Calculated properties

PBE+D3(BJ) predicts that beta-BiI (under biaxial strain of +3.6% in the (100) plane) (remark: doubtful: the gap is so narrow that the bands may be inverted) has a hole eff. mass (directional harmonic avg.) of 0.177 mₑ. PBE+D3(BJ) predicts that chalcopyrite CdGeAs2 (I-42d) has an average volume per atom of 25.5 A^3/atom. rev-vdW-DF2 predicts that Ge3SO6 (Cmcm) (at 4 GPa) has a distance from Ge to its farthest first-shell neighbor of 2.236 angstrom and a volumetric change of -8.206 %. RPBE gives PbAl2TiO6 (I-42m) an average volume per atom of 10.7 A^3/atom. GLLB-SC gives cubic K2SnBr6 (under biaxial strain of +1.6% in the (001) plane) an electron effective mass m* of 0.39 mₑ. PBEsol predicts that HfZr2SiO8 (Pmm2) has an average volume per atom of 10.5 A^3/atom. PBEsol gives In (I41/amd) an average volume per atom of 26.5 A^3/atom. As measured, In (I4/mmm) has a volume of 26.14 Å³/atom (diffraction). PBEsol gives Li2TaAsO6 (R3) an E_f of -2.19 eV per atom. PBEsol predicts that ordered Sc0.8In0.2N (C2/m) (uniaxial [001] strain of -1.6%) has a distance from In to its farthest first-shell neighbor of 2.311 angstrom and a mean transverse strain ε_trans of 0.338 %. rVV10 predicts that Ga4TeSeS2 (P3m1) ((0001)-plane biaxial strain: +1.5%, cell clamped out of plane) has a lowest ω_opt(Γ) (< 0 if imaginary) of 19.09 cm⁻¹. r²SCAN predicts that Ba2TiSnO6 (P4/mmm) (+2.4% uniaxial strain along [001]) has a mean transverse strain ε_trans of -0.573 %. PBE predicts that In3GaSb4 (P-43m) (remark: doubtful) has a lowest ω_opt(Γ) (< 0 if imaginary) of 38.47 cm⁻¹.